{"formula": "Nd4InSbS9", "sg": "P4_32_12, #96", "xc": "r2SCANh", "average volume per atom [A^3/atom]": 24, "measured": "volume 23.53 Å³/atom (293 K, diffraction)"}
{"formula": "orthorhombic PrScO3", "xc": "MS2", "average volume per atom [A^3/atom]": 13, "measured": "volume 13.01 Å³/atom (298 K, diffraction)"}
{"formula": "monoclinic CrS", "xc": "PBE", "average volume per atom [A^3/atom]": 15, "measured": "CrS (P63/mmc): volume 14.81 Å³/atom (diffraction)"}
{"formula": "NbF5", "sg": "C2/m, #12", "xc": "RPBE", "remark": "it relaxed far from the starting structure", "average volume per atom [A^3/atom]": 22, "measured": "volume 14.72 Å³/atom (diffraction)"}
{"formula": "cubic Ag2WO4", "xc": "r2SCAN+D3", "remark": "D3 may have made this false", "average volume per atom [A^3/atom]": 14}
{"formula": "diaspore (AlO(OH))", "case": "structure relaxed at the r²SCAN level", "xc": "AFQMC", "remark": "in a supercell of 32 atoms, carried to the infinite crystal by the RPA", "average volume per atom [A^3/atom]": 7, "measured": "volume 7.37 Å³/atom (diffraction)"}
{"formula": "Ba3Sr2Ti5O15", "sg": "C2/m, #12", "xc": "r2SCAN", "average volume per atom [A^3/atom]": 12}
{"formula": "SrB4O7", "sg": "Pmn2_1, #31", "xc": "PBEsol", "average volume per atom [A^3/atom]": 8, "measured": "volume 8.37 Å³/atom (diffraction)"}
{"formula": "α-Bi2O2(SeO3)", "xc": "BLYP", "average volume per atom [A^3/atom]": 18, "measured": "volume 15.91 Å³/atom (293 K, diffraction)"}
{"formula": "FeV2O4", "sg": "Fd-3m, #227", "xc": "r2SCAN", "average volume per atom [A^3/atom]": 10, "measured": "volume 10.79 Å³/atom (diffraction)"}
{"formula": "ScCo2", "sg": "Fd-3m, #227", "xc": "PBE0", "average volume per atom [A^3/atom]": 15, "measured": "volume 13.63 Å³/atom (diffraction)"}
{"formula": "hexagonal YAlO3", "sg": "P63/mmc", "xc": "PBE+D3", "average volume per atom [A^3/atom]": 12, "measured": "volume 12.34 Å³/atom (diffraction)"}
{"formula": "Ba2ZnV2O8", "sg": "P2_1/c, #14", "xc": "r2SCAN0", "average volume per atom [A^3/atom]": 15, "measured": "volume 15.12 Å³/atom (diffraction)"}
{"formula": "orthorhombic Ag2SO4", "sg": "Fddd, #70", "xc": "HSE06", "average volume per atom [A^3/atom]": 14, "measured": "volume 13.40 Å³/atom (diffraction)"}
{"formula": "Cr5B3", "sg": "I4/mcm, #140", "xc": "PET-OMat (a learned potential that was trained on PBE), at its own relaxed structure and not DFT's", "average volume per atom [A^3/atom]": 9, "measured": "volume 9.91 Å³/atom (diffraction)"}
{"formula": "pyrite-type MnS2", "xc": "BEEF-vdW", "average volume per atom [A^3/atom]": 19, "measured": "volume 18.76 Å³/atom (diffraction)"}